Simulation summary

With DFT-PBE, we obtain for GaAlN2 in P3m1 an average volume per atom of 11.2 A^3/atom.

With r²SCAN+rVV10, we obtain for CoNiPdPtSi8 in R3m an average volume per atom of 14.2 A^3/atom.

With PET-OMat-S (machine-learned potential), we obtain for Ga2InN3 in R3 (uniaxial strain ∥ [0001]: +1.6%) an average volume per atom of 13.3 A^3/atom.

Calculations on C2SiTi3 MAX phase with CHGNet 0.3.0 (machine-learned potential) yield an average volume per atom of 12.0 A^3/atom. Experimentally, C2SiTi3 (P63/mmc) has a volume of 12.06 Å³/atom (diffraction).

Calculations on Li2TaNbO6 in Amm2 (at 10 GPa) with SevenNet-0 (machine-learned potential) yield an average volume per atom of 12.7 A^3/atom.

Calculations on antifluorite K2Se in Fm-3m with PET-OMAD-S (machine-learned potential) yield an average volume per atom of 36.8 A^3/atom. As measured, it has a volume of 37.69 Å³/atom (diffraction).

With LAK, we obtain for BiPRu4 in P4mm an average volume per atom of 16.7 A^3/atom.

Calculations on Al2BaGa2 in Imm2 with DFT-PBEsol yield an average volume per atom of 22.5 A^3/atom.